Simulation summary

PBEsol predicts that ScInBr6 [Fm-3m] has a volume of 37 Å³ per atom.
r²SCAN gives As₂Ga₃N [I4̄m2] a volume of 18 Å³ per atom.
r²SCAN gives AsAu₂ScSe₄ [I4̄] a volume of 27 Å³ per atom.
r2SCAN+rVV10 gives Cu₂Se₃ [Cmcm] a volume of 21 Å³ per atom.
r²SCAN predicts that SSeSn₄Te₂ [C2/m] has a volume of 29 Å³ per atom.
r2SCAN+D3(BJ) gives SbTeSe4 [C2/m] (R-3m order) a volume of 27 Å³ per atom.
PET-OMat-S (machine-learned potential) gives C₄H₁₄I₂CoN₂O₆ [P2₁/c] a volume of 13 Å³ per atom.
PET-OMat-S (machine-learned potential) predicts that Co4Pd [I4/mmm] (-0.75% biaxial strain in the (100) plane) has a volume of 12 Å³ per atom.
PET-OMAD-S (machine-learned potential) predicts that LaP₄ScY₂ [Imma] (-1.5% equibiaxial strain in (001)) has a volume of 22 Å³ per atom.
r²SCAN predicts that Mg₃S₂Te [P3̄m1] has a volume of 20 Å³ per atom.
r²SCAN gives WAg2Ni2 [C2/m] (-2% biaxial strain in the (001) plane) a volume of 14 Å³ per atom.
EAM (force field) gives Pd2Cu3Ni2 [R3m] a volume of 13 Å³ per atom.
MACE-MPA-0 (machine-learned potential) gives AlCsTe₂ [Immm] a volume of 43 Å³ per atom.
SevenNet-0 (machine-learned potential) gives AlNiSn [I4mm] a volume of 17 Å³ per atom.
PBEsol predicts that TaMn2B [Cmcm] has a volume of 11 Å³ per atom.
r²SCAN predicts that AlAs₇Ga₂In₄ [C2] (-0.8% equibiaxial strain in (001)) has a volume of 26 Å³ per atom.
r²SCAN gives Au₄PtSc₅ [P4/mmm] a volume of 19 Å³ per atom.
r²SCAN gives Pd2In3 [P-3m1] a volume of 20 Å³ per atom.
SevenNet-l3i5 (machine-learned potential) predicts that AlCa₈CdHg₆ [Cmmm] has a volume of 27 Å³ per atom.
MS0 predicts that MgSn3N [Pm-3m] has a volume of 21 Å³ per atom.
PBEsol predicts that GeS2 [I-42d] (-1% biaxial strain in the (100) plane) has a volume of 23 Å³ per atom. In the lab, unstrained GeS2 (I-42d) shows a volume of 22.88 Å³/atom (diffraction).
LDA predicts that 1T-palladium diselenide (+2% axial strain in the [11̄00] direction) has a volume of 19 Å³ per atom. In the lab, unstrained PdSe2 (Pbca) shows a volume of 21.20 Å³/atom (diffraction).
MACE-MPA-0+D3(BJ) (machine-learned potential) predicts that BiK₂O₄Sb [C2] has a volume of 19 Å³ per atom.
r2SCAN+D3(BJ) gives GaLiSTe [P3m1] a volume of 22 Å³ per atom.